Simulation summary

Task: estimate the SCAN+rVV10 result for the beryllium magnesium telluride BeMg3Te4 (space group Cm).
Answer: atomic volume 30.4 A^3/atom

Q: What does HSEsol give for CdIn2SiN4 (space group I-42m)?
A: The atomic volume is 13.3 A^3/atom.

Task: estimate the vdW-DF-cx result for TaNbFe intermetallic (space group Imma).
Answer: atomic volume 15.4 A^3/atom

Task: estimate the r2SCAN+SOC result for BaSrCuO2Se (space group I4/mmm) (+1% biaxial strain in the (001) plane).
Answer: atomic volume 19.3 A^3/atom

Task: estimate the HSE06 result for Pt2Cu3 (space group R-3m) (+2.4% biaxial strain in the (0001) plane).
Answer: atomic volume 13.8 A^3/atom

Task: estimate the PET-OMAD-S (machine-learned potential) result for AuAl intermetallic (space group Pm-3m).
Answer: atomic volume 16.0 A^3/atom

Q: What does r2SCAN give for LaAgPdIn (space group R3m)?
A: The atomic volume is 23.5 A^3/atom.

Task: estimate the PET-OMAD-S (machine-learned potential) result for Sn7STe6 (space group R-3m).
Answer: atomic volume 29.8 A^3/atom

Task: estimate the optPBE-vdW result for the strontium aluminum phosphide SrAl2P2 (space group P6_3/mmc).
Answer: atomic volume 23.2 A^3/atom

Q: What does PBEsol give for tetragonal Mn3Ga (-1% uniaxial strain along [001])?
A: The atomic volume is 11.9 A^3/atom.

Task: estimate the PET-MAD-S 1.6 (machine-learned potential) result for LuGeTe (space group P4/nmm).
Answer: atomic volume 23.9 A^3/atom

Q: What does r2SCAN+rVV10 give for Ge2S3 (space group C2/m)?
A: The atomic volume is 19.2 A^3/atom.

Q: What does MACE-MPA-0 (machine-learned potential) give for CGe2Si5 (space group P3m1)?
A: The atomic volume is 18.8 A^3/atom.

Task: estimate the r2SCAN+SOC result for the barium silver silicide BaAg2Si2 (space group I4/mmm) (-2% biaxial strain in the (110) plane).
Answer: atomic volume 21.3 A^3/atom

Q: What does HSE06 give for the cesium rubidium thallium bromide Cs2Rb2TlBr5 (space group C2)?
A: The atomic volume is 44.7 A^3/atom.

Task: estimate the EAM (force field) result for fluorite-type PtAl2 (space group Fm-3m).
Answer: atomic volume 16.9 A^3/atom
Experiment gives it a volume of 17.20 Å³/atom (diffraction).